Calculated properties

Within DFT (r2SCAN), Nb2Rh6B (Fm-3m) is found to have an atomic volume of 13.8 Å^3/atom.
In experiments on Se (P3121), the volume is 26.10 Å³/atom (diffraction). trigonal Se was studied in DFT (PBE), where its atomic volume equals 29.9 Å^3/atom.
CeFe4Pd11 (C2/m) was studied in DFT (r2SCAN), where its atomic volume equals 15.1 Å^3/atom.
Experimentally, Zn(OH)F (Pnma) has a volume of 9.38 Å³/atom (diffraction). Zn(OH)F (P63mc) was studied in r²SCAN+rVV10, where its atomic volume equals 10.0 Å^3/atom.
Rb2HfOF4 (C2/m) was studied in r²SCAN+rVV10, where its atomic volume equals 17.2 Å^3/atom.
Within DFT (r2SCAN), KGdCu2As2 (P-3m1) is found to have an atomic volume of 22.0 Å^3/atom.
AgCrF5 (C2/c) was studied in DFT (r2SCAN), where its atomic volume equals 14.1 Å^3/atom.
Within DFT (r2SCAN), Zr3Os4CuBe (C2/m) is found to have an atomic volume of 15.9 Å^3/atom.
Measurements on TiCu (P4/mmm) find a volume of 14.08 Å³/atom (diffraction). Within DFT (PBE), TiCu (Pmma) is found to have an atomic volume of 14.5 Å^3/atom.
Within DFT (PBEsol), ordered Sn0.2Ge0.8Te (R3m) is found to have an atomic volume of 27.1 Å^3/atom.
Within DFT (r2SCAN), TaCo2B4 (P42/nmc) is found to have an atomic volume of 8.4 Å^3/atom.
SrMg2N2 (P-3m1) was studied in r²SCAN+rVV10, where its atomic volume equals 14.2 Å^3/atom.
Within r²SCAN+rVV10, Sr2CaBr6 (P321) is found to have an atomic volume of 35.5 Å^3/atom.
Within DFT (r2SCAN), Ni5B (Cmcm) is found to have an atomic volume of 9.6 Å^3/atom.
Within DFT (PBE), NaIr4B4 (P42/n) is found to have an atomic volume of 12.7 Å^3/atom.
Within DFT (r2SCAN), Cs2AuSn (I-42m) (no spin) is found to have an atomic volume of 52.2 Å^3/atom.
Within DFT (r2SCAN), Li6Ge2O7 (C2/c) is found to have an atomic volume of 8.5 Å^3/atom.
CsCuCl2 (P3221) was studied in r²SCAN+rVV10, where its atomic volume equals 29.8 Å^3/atom.
H4P3O2Cl7 (P1) was studied in r²SCAN+D4, where its atomic volume equals 22.3 Å^3/atom.
Within r²SCAN+rVV10, RbNaGeF6 (F-43m) is found to have an atomic volume of 15.2 Å^3/atom.
Within DFT (r2SCAN), WBe6Al2C6 (R-3) is found to have an atomic volume of 8.0 Å^3/atom.
Li2SnF6 (C2/m) was studied in DFT (PBE), where its atomic volume equals 16.4 Å^3/atom.
FeGa2O4 spinel was studied in r²SCAN+rVV10, where its atomic volume equals 10.4 Å^3/atom.
When GdFe3(BO3)4 (R32) is measured, the volume is 9.87 Å³/atom (297 K, diffraction). huntite-type GdFe3(BO3)4 was studied in r²SCAN+U, where its atomic volume equals 10.1 Å^3/atom.